Calculated properties

AgCuMgSiTe4 in I-4, tetragonal was studied in r2SCAN+rVV10, where its cell volume per atom equals 29.0 A^3/atom. CdBeSe2 in I-42d, tetragonal was studied in r2SCAN, where its K0 equals 64 GPa. B2 PtAl in Pm-3m, cubic was studied in r2SCAN, where its electronic density of states near the Fermi level (within about 0.2 eV) equals 0.308 states/eV per atom and its average electron speed at the Fermi level equals 10.86 10⁵ m/s. Within r2SCAN, Cs2PbZn2S4 in C2/m, monoclinic is found to have an average high-frequency dielectric constant of 5.109 and a n_avg (long-wavelength limit, mean over directions) of 2.260. Within PBEsol, nickel trialuminide (NiAl3) in C2/m, monoclinic (uniaxial [100] strain of -1%) is found to have a lowest optical phonon frequency at Γ (imaginary shown as negative) of 106.2 1/cm. Within sX-LDA, WAs in P4/nmm is found to have an electronic density of states near the Fermi level (within about 0.2 eV) of 0.398 states/eV per atom and an average electron speed at the Fermi level of 7.595 10⁵ m/s. Sr2Ca2Bi2S in I4/mmm, tetragonal was studied in HSE06, where its lattice parameter a equals 5.229 Å, its c equals 17.42 Å, its density ρ equals 4.920 g/cm³, its average nearest-neighbor distance equals 2.953 Å, its shortest Bi–neighbor distance in the first coordination shell equals 3.388 Å and its longest Bi–X distance (X = first-shell neighbor) equals 3.769 Å. K2BeGeCl6 in R3, rhombohedral was studied in HSE06, where its ΔHf equals -1.57 eV per atom. Within r2SCAN, RhAsS in Pmn21, orthorhombic is found to have a cell volume per atom of 16.8 A^3/atom. Within r2SCAN, ilmenite-type MnNiO3 in R-3 (-3% biaxial strain in the (0001) plane, other dimensions held) is found to have a maximum local spin moment of 2.447 μB, an energy difference ΔE with respect to the unstrained lattice of 29.78 meV per atom and an average in-plane stress (tensile positive) of -18.23 GPa. As measured, unstrained MnNiO3 (R-3) has an ordered moment of 2.2 μB (for Mn, neutron diffraction). Within r2SCAN, CuAsSe in P-3m1, trigonal is found to have a cell volume per atom of 21.5 A^3/atom. Experiment gives CuAsSe (Pbcn) a volume of 21.29 Å³/atom (diffraction). Within r2SCAN, NbS2 in R-3m is found to have an electronic density of states near the Fermi level (within about 0.2 eV) of 0.613 states/eV per atom and an average electron speed at the Fermi level of 4.409 10⁵ m/s.